Calculated properties

[vdW-DF2] KTaN2 [I-42d] (remark: without LO-TO splitting): highest Γ-point phonon frequency = 975 cm⁻¹
[optB88-vdW] lonsdaleite Ge (remark: without LO-TO splitting): highest Γ-point phonon frequency = 271 cm⁻¹; vs experimental value: highest zone-centre phonon = 299 cm⁻¹ (4-layer polytype, powder, Raman)
[SevenNet-0 (machine-learned potential)] SrSWO6 [P3] (remark: without LO-TO splitting): highest Γ-point phonon frequency = 921 cm⁻¹
[DFT-HSE06] TiTaSb [I4/mmm], +3.6% shear deformation between [001] and [110] (remark: without LO-TO splitting): highest Γ-point phonon frequency = 253 cm⁻¹
[DFT-r2SCAN] Rh5Cu [P4/mmm], at p = 4 GPa (remark: without LO-TO splitting): highest Γ-point phonon frequency = 261 cm⁻¹
[DFT-PBEsol] Be2SSe [P-4m2], -1% biaxial strain in the (100) plane (remark: without LO-TO splitting): highest Γ-point phonon frequency = 641 cm⁻¹
[PET-MAD-S 1.6+D3(BJ) (machine-learned potential)] Sb4S3SeTe2 [R3m], +1.8% shear deformation between [11-20] and [1-100] (remark: without LO-TO splitting): highest Γ-point phonon frequency = 265 cm⁻¹
[SevenNet-l3i5 (machine-learned potential)] BeCd3Se2Te2 [Pmm2] (remark: without LO-TO splitting): highest Γ-point phonon frequency = 416 cm⁻¹